First-principles data

Fe7GaN8 (space group F-43m)
functional: r2SCAN, averaged at 300 K
average hole effective mass: 1.54 m₀

Zr3CdAl (space group P2/m)
functional: a learned potential, on a structure that the potential relaxed and DFT didn't
equilibrium volume V_0 from ML force field relaxation only (no DFT relaxation): 20.61 A^3/atom
energy of formation ΔE_f from a machine-learned interatomic potential at the geometry optimized with that potential rather than DFT: -0.230 eV per atom
machine-learned force field energy above the hull of competing phases (MLFF-optimised geometry, not optimised by DFT): 72 meV per atom

I2O5 (iodine pentoxide) (space group Cm)
functional: r2SCAN
V/N: 18 A^3/atom

FeGaN2 (space group I-42d)
functional: r2SCAN
ρ_calc: 5.63 g/cm^3
energy relative to competing phases: 56 meV per atom
E_coh per atom: 4.61 eV per atom

FeRh3 (space group P63/mmc)
functional: r2SCAN
V/N: 13 A^3/atom

ReAl6 (space group Cmcm)
functional: r2SCAN+rVV10
V/N: 16 A^3/atom

HfMnP2 (space group P-3m1)
functional: r2SCAN
remark: the magnetic order is undecided
net magnetization: 1.0 μB/atom

SrSn2Se4 (space group Ama2)
functional: r2SCAN+rVV10
V/N: 29 A^3/atom
measured: SrSn2Se4 (Fdd2): volume = 28.99 Å³/atom (293 K, diffraction)

TiInSnB (space group P-3m1)
functional: r2SCAN
enthalpy of formation: -0.4 eV per atom

IrPS (space group P2_13)
functional: HSE06
theoretical band-gap energy: 2.7 eV

Rb2AsCl5 (space group I4mm)
functional: r2SCAN+rVV10
enthalpy of formation: -1.6 eV per atom

Li2PdF (space group R-3m)
functional: r2SCAN
electron-phonon resistivity at 300 K: 5 μΩ·cm